Simulation summary

YLaO3 [R-3, no. 148], at p = 9 GPa
functional: SCAN
mean atomic volume: 14.9 Å³ per atom

CuSrBaO2F2 [Cmcm, no. 63]
functional: HSE06 hybrid DFT
formation enthalpy: -2.61 eV/atom

SnZnSeTe [P3m1, no. 156], at the lattice parameters of CdSnSeTe
functional: HSE06 hybrid DFT
calculated minimum direct energy gap: 0.438 eV

ordered Ge0.5Si0.5O2 [C222_1, no. 20], (010) biaxial strain, ε = +0.5%
functional: DFT (PBEsol)
ε_s: 4.8

C14H4Te12 [P-1, no. 2], at p = 1.5 GPa
functional: HSEsol
calculated bandgap: 0.54 eV

GeSe [P6_3/mmc, no. 194], at p = 2 GPa
functional: rev-vdW-DF2
near-Fermi-level density of states (DOS, window half-width ≈ 0.2 eV): 0.172 states/eV per atom
Fermi velocity averaged over the Fermi surface: 6.364 10⁵ m/s
G_VRH: 32.74 GPa
Hill-averaged Young's modulus: 83.81 GPa
ΔH relative to the NaCl-type structure: 79.41 meV atom⁻¹
polycrystalline Poisson's ratio ν (Hill average): 0.280

BaSr5 [P4/mmm, no. 123]
functional: r2SCAN-L
mean atomic volume: 55.8 Å³ per atom

CoFe3Nb2 [R-3m, no. 166]
functional: r2SCAN meta-GGA
magnetic moment: 1.56 μB per atom

Ni3Co2Fe2 [Cmmm, no. 65]
functional: r2SCAN meta-GGA
magnetic moment: 1.62 μB per atom

Ag3AuC4N4S4 [P1]
functional: HSE06 hybrid DFT
calculated minimum direct energy gap: 3.495 eV

Ni4CoPd4 [I4/mmm, no. 139]
functional: EAM (force field)
mean atomic volume: 12.9 Å³ per atom

ScTe [P6_3/mmc, no. 194], (0001) biaxial strain, ε = +2%
functional: DFT (PBEsol)
mean atomic volume: 24.8 Å³ per atom
measured: unstrained ScTe (P63/mmc): volume 24.71 Å³/atom (293 K, diffraction)

InHf2N [R-3m, no. 166], uniaxially strained by +2% along [11-20], zero transverse strain
functional: WC
near-Fermi-level density of states (DOS, window half-width ≈ 0.2 eV): 0.403 states/eV per atom

Ca2MgTl4Al2 [P-1], P-1 order with 33% unlike pairs
functional: r2SCAN meta-GGA
near-Fermi-level density of states (DOS, window half-width ≈ 0.4 eV): 0.364 states/eV per atom

Pd3Sb2 [Ibam, no. 72]
functional: PBEsol+DMFT
calculated bandgap: 0.00 eV

Fe6GaGe [P-6m2], -2% biaxial strain in the (0001) plane
functional: r2SCAN meta-GGA
near-Fermi-level density of states (DOS, window half-width ≈ 0.2 eV): 0.549 states/eV per atom
spin polarization ratio near the Fermi energy: -26.29 %
largest atomic spin magnetic moment: 2.555 Bohr magnetons
E_strain: 9.709 meV atom⁻¹
direction-averaged in-plane stress σ_ip (positive for tension): -6.794 GPa